DFT results

crystal & symmetry & functional & volume [Å³ per atom] & expt. \\
\hline
Ca3P2O8 & R-3m & DFT-PBEsol & 11.3 & volume 11.42 Å³/atom (diffraction) \\
MgCdZn4O6 & Cm & DFT-PBE & 13.0 & - \\
zinc-blende ZnS & F$\bar{4}$3m, #216 & Stillinger-Weber (force field) & 19.7 & volume 19.78 Å³/atom (diffraction) \\
ordered Mg$_{0.75}$Zn$_{0.25}$O & C2/m, #12 & PET-OMat-S (machine-learned potential) & 9.8 & - \\
Co3Al8 & C2/m & MEAM (force field) & 13.6 & - \\
Na$_{2}$BiSbSe$_{4}$ & Imma, #74 & DFT-PBE & 26.9 & - \\
Ti5Te4 & I4/m & DFT-PBE & 21.6 & volume 21.65 Å³/atom (diffraction) \\
ZrTiSi4 & Amm2 & DFT (r2SCAN) & 15.5 & - \\
CuO & P4$_{2}$/mmc, #131 & DFT (r2SCAN) & 10.8 & CuO (C2/c): volume 10.11 Å³/atom (diffraction) \\
chalcostibite CuSbS2 & Pnma & r2SCAN+rVV10 & 20.5 & volume 20.69 Å³/atom (diffraction) \\
InVC$_{2}$ & P6$_{3}$mc, #186 & DFT-PBEsol & 13.6 & - \\
rock-salt PbSe & - & TPSS & 29.5 & volume 28.67 Å³/atom (298 K, diffraction) \\
ordered Ta$_{0.5}$Nb$_{0.5}$P & Cm, #8 & DFT-PBE & 15.9 & - \\
zinc-blende GaSb & F$\bar{4}$3m, #216 & SevenNet-l3i5 (machine-learned potential) & 29.3 & - \\
ordered Ni$_{2}$Ge$_{0.5}$Si$_{0.5}$ & Pmn2$_{1}$, #31 & PET-OMat-S (machine-learned potential) & 11.4 & - \\
LiMg$_{2}$Ga & Fm$\bar{3}$m, #225 & DFT-PBE & 18.7 & volume 17.72 Å³/atom (diffraction) \\
ordered Si$_{0.625}$Ge$_{0.375}$ & P$\bar{4}$3m, #215 & revTPSS & 21.2 & - \\
Ni4SiGeO8 & F-43m & rigid-ion Morse (force field) & 9.8 & - \\
SnSi$_{2}$Ge$_{3}$ & P3m1, #156 & DFT-PBEsol & 23.7 & - \\
ZrTiSi2 & P21/m & DFT (LDA) & 15.6 & - \\
GaAlPSb & R3m, #160 & PET-OMAD-S (machine-learned potential) & 24.4 & - \\
C54 TiSi2 & Fddd & DFT (LDA) & 13.5 & volume 14.14 Å³/atom (diffraction) \\
TiNbN2 & P4/mmm & DFT-PBEsol & 9.9 & - \\
SiO2 & C2221 & DFT-PBE & 15.7 & volume 15.08 Å³/atom (diffraction) \\